Computed values

Within hybrid DFT (HSE06), BaCu2SiSe2Te2 (C2) (remark: without LO-TO splitting) is found to have a highest zone-center phonon frequency of 413 cm-1.
V8Pd (I4/mmm) (at 3 GPa) was studied in r2SCAN+SOC, where its volume equals 13.2 Å³/atom.
CsNaZn2P2 (P-3m1) was studied in mBJ, where its mean electron effective mass equals 0.52 m_e.
Within DFT-PBEsol, Sr2CuPdCl8 (Fmmm) (remark: not the ground state) is found to have a volume of 24.4 Å³/atom.
Within optPBE-vdW, CsVTe2 (C2/c) is found to have a net magnetic moment of 0.50 μB/atom.
Within MACE-MPA-0 (machine-learned potential), Hf5Ag (P4/mmm) is found to have a bulk modulus of 113 GPa.
Within DFT (r2SCAN), MnReIr10 (C2/m) is found to have a density of 21.16 g/cm³, a mean distance to the nearest neighbour of 2.687 Å, a lattice constant a of 7.677 Å, a lattice constant b of 7.692 Å, a lattice constant c of 6.061 Å and a β of the conventional cell of 108.5 °.
Within DFT (LDA), AgGaSe2 (R-3m) (on the lattice of AgInSe2) (remark: without LO-TO splitting) is found to have a highest zone-center phonon frequency of 167 cm-1. In the lab, unstrained AgGaSe2 (I-42d) shows a highest zone-centre phonon of 254.8 cm⁻¹ (Raman scattering).
Within DFT-PBEsol, NaHfZrN3 (C2/m) is found to have a static dielectric constant of 34.0.
Zn3PdAg (C2/c) (at 7.5 GPa) was studied in DFT (r2SCAN), where its longest distance from Zn to its first shell of neighbours equals 2.958 Å and its change in volume equals -5.330 %.
In3AlAs4 (R3m) (+1.6% [11-20] uniaxial strain) was studied in DFT (r2SCAN) (remark: without LO-TO splitting), where its highest zone-center phonon frequency equals 357 cm-1.
Within DFT (r2SCAN), La4S2TeSeH4 (C2/m) is found to have a mean electron effective mass of 0.42 m_e.
GaAl5N5As (Cm) was studied in DFT-PBEsol, where its density of states within about 0.4 eV of the Fermi level equals 0.087 states/eV per atom.
SeS (P1) ((010) in-plane biaxial strain of -1.5%) was studied in rVV10 (remark: doubtful: it relaxed to a cell whose proportions differ from the given one's by over 8%; without LO-TO splitting), where its highest zone-center phonon frequency equals 400 cm-1.
RbK3Na2As2 (P3m1) was studied in hybrid DFT (HSE06), where its volume equals 33.6 Å³/atom.
Within DFT (r2SCAN), In2LuAlSe2S4 (P1) is found to have a static dielectric constant of 19.1.